First-principles data

TaNb (space group Cmme) | SevenNet-0 (machine-learned potential) | cell volume per atom 18.3 Å³ per atom
L12 Fe3Pt (space group Pm-3m) | PET-OMat-S (machine-learned potential) | cell volume per atom 13.1 Å³ per atom [experiment: volume 12.97 Å³/atom (diffraction)]
ordered Sn0.375Si0.125Ge0.5 (space group P-43m, cubic) | SevenNet-0 (machine-learned potential) | cell volume per atom 27.7 Å³ per atom
Si2SnGe (space group P-4m2) | PET-OMat-S (machine-learned potential) | cell volume per atom 24.9 Å³ per atom
CdIn2Se4 (space group I-42m) | PET-MAD-S 1.6 (machine-learned potential) | cell volume per atom 29.1 Å³ per atom
TaW6 (space group I4/mmm) | AM05 | cell volume per atom 15.7 Å³ per atom
Hf3S5Se (space group Cm, monoclinic) | PBE+D3(BJ) | cell volume per atom 22.1 Å³ per atom
InN6Si2YZn2 (space group P1, triclinic) | revPBE | cell volume per atom 12.7 Å³ per atom
ordered PbHf0.5Ti0.5O3 (space group I4/m, tetragonal) | r²SCAN | cell volume per atom 13.0 Å³ per atom
AgLiS (space group Cmcm) | PET-MAD-S 1.6 (machine-learned potential) (remark: doubtful: it relaxed to a cell whose proportions differ from the given one's by over 8%) | cell volume per atom 19.1 Å³ per atom
ordered Ga0.5Al0.5As0.5Sb0.5 (space group P3m1, trigonal) | PBE | cell volume per atom 26.8 Å³ per atom
NiAs-type CuSn | LDA | cell volume per atom 17.8 Å³ per atom [experiment: volume 19.33 Å³/atom (diffraction)]
ordered Ga0.5Al0.5P (space group Pmc2_1, orthorhombic) | PET-OMat-S (machine-learned potential) | cell volume per atom 20.9 Å³ per atom
CoHfNiSi2 (space group P4/nmm, tetragonal) | PET-OMat-S (machine-learned potential) | cell volume per atom 13.5 Å³ per atom
GaN6Sc4Y (space group Cmmm, orthorhombic) | PBEsol | cell volume per atom 11.5 Å³ per atom
Lu4S5O (space group C2) | r²SCAN | cell volume per atom 21.6 Å³ per atom